Formula  Symmetry  Case  Theory  Remark  Result  measured
In4As3Sb  Cm  -  PBE  -  cell volume per atom 32 Å³ per atom  -
In2GaAlO6  P-6m2  (11-20)-plane biaxial strain: -1%  PBEsol  doubtful  harmonic mean of the directional hole effective masses 1.743 m_e  -
Tl2LiInCl6  P-3m1  uniaxial strain ε = -2% along [0001]  PBE  -  strain averaged over the two transverse directions 0.035 %  -
AlGaO3  R32  -  LDA  without LO-TO splitting  highest phonon wavenumber at q = 0 (without LO–TO splitting) 723 cm^-1  -
SiGe2N4  P21/m  +3% biaxial strain in (010), no Poisson relaxation  LDA  -  average electron effective mass 0.33 m_e  -
AgCuAs2S2  Pmc21  -  PBEsol  -  heat of formation -0.1 eV atom⁻¹  -
HfZr2VO8  Amm2  -  PBEsol  doubtful  degree of spin polarisation around EF 99.63 %  -
InAlN2  P3m1  -  revPBE  -  heat of formation -0.5 eV atom⁻¹  -
Ba3SrTa2O9  P-3m1  -  r²SCAN+rVV10  doubtful: the result may have an error that comes from the set-up or the analysis  average electron effective mass 0.69 m_e  -
La2FeAlO6  P4/mmm  -  LDA  -  magnetic moment 0.1 Bohr magnetons per atom  -
Na2ScBiSb  P4/nmm  -  PET-OMat-S (machine-learned potential)  -  heat of formation -0.1 eV atom⁻¹  -
Na2O  P63/mmc  -  GW (G0W0@LDA)  -  calculated bandgap energy 3.3 eV  -
MgCd2PbO4  Amm2  -  PBE  -  heat of formation -1.3 eV atom⁻¹  -
WSnC2  P3m1  -  PET-OMat-S (machine-learned potential)  without LO-TO splitting  highest phonon wavenumber at q = 0 (without LO–TO splitting) 600 cm^-1  -
PbCdSeTe  R3m  uniaxial strain ε = +1.5% along [11-20]  r²SCAN  -  strain energy 0.938 meV per atom; stress along the uniaxial loading direction (positive for tension) 0.751 GPa  -
SnGe15  P3m1  -  r²SCAN  -  calculated bandgap energy 0.0 eV  -
Mo2SeTe3  P3m1  -2% uniaxial strain along [0001]  rVV10  -  lowest Γ-point phonon frequency excluding acoustic modes (imaginary reported as negative) 26.33 cm^-1  -
TaWMo2  P2/m  (001)-plane biaxial strain: -2%  revPBE  -  cell volume per atom 16 Å³ per atom  -
WMo3S8  -  sheet, +3% uniaxial strain along a shortest lattice vector  PBEsol  -  E_vac − E_VBM 5.9 eV  -
LiH  Fm-3m  -  PBE  -  cell volume per atom 8 Å³ per atom  volume 8.45 Å³/atom (diffraction)
Ga2AlAs3  Imm2  -  r²SCAN  -  lowest Γ-point phonon frequency excluding acoustic modes (imaginary reported as negative) 82.67 cm^-1  -
K3As5O9  P31m  -  PBE  doubtful  harmonic mean of the directional hole effective masses 2.143 m_e  -
CdInTeSe  P4/mmm  +1.5% uniaxial strain along [110]  PBEsol  -  DOS within ~0.2 eV of EF 0.221 states/eV per atom; mean Fermi speed 11.61 10⁵ m/s; strain energy 1.517 meV per atom; stress along the uniaxial loading direction (positive for tension) 1.331 GPa  -
LaAlSi2O7  C2  -  MACE-MPA-0+D3(BJ) (machine-learned potential)  -  cell volume per atom 12 Å³ per atom  -
CsHgIBr2  P4/mmm  -  r²SCAN+D3(BJ)  doubtful: it includes the strain energy of another functional's geometry  heat of formation -1.3 eV atom⁻¹  -
In2Ga2P3As  Pmm2  uniaxial strain ε = +2% along [100]  LDA  -  harmonic mean of the directional hole effective masses 0.106 m_e; strain energy 2.971 meV per atom; stress along the uniaxial loading direction (positive for tension) 2.063 GPa  -
PbZrO3  Amm2  -  PBE  -  ΔE relative to Pm-3m -42.29 meV per atom  -
Co2IrAl  C2/m  with the lattice vectors of Co2NiAl  PBEsol  -  calculated bandgap energy 0.0 eV  -
Li2TaOsO6  R3  (0001)-plane biaxial strain: -2.4%  PBE  -  (0001) out-of-plane strain 1.942 %  -
L12 FePd3  Pm-3m  -  r²SCAN+rVV10  -  DOS within ~0.2 eV of EF 0.597 states/eV per atom; mean Fermi speed 3.685 10⁵ m/s; degree of spin polarisation around EF -50.82 %; largest single-site spin moment (m_max) 3.510 μ_B  ordered moment 2.73 μB (AuCu3 type, for Fe, literature value, atomic order possibly incomplete)
4H-Ge  -  +1.12% shear, axes [1-100] and [0001]  PET-OMat-S (machine-learned potential)  -  lowest Γ-point phonon frequency excluding acoustic modes (imaginary reported as negative) 47.31 cm^-1  -
rhombohedral BiFeO3  R3c  -1.6% uniaxial strain along [0001]  PBE  not the ground state  magnetic moment 0.7 Bohr magnetons per atom  BiFeO3 (perovskite): saturation moment per atom 0.01 μB (in a saturating field, 5 K, weak ferromagnetism of canted antiferromagnet, epitaxial film, SQUID magnetometry)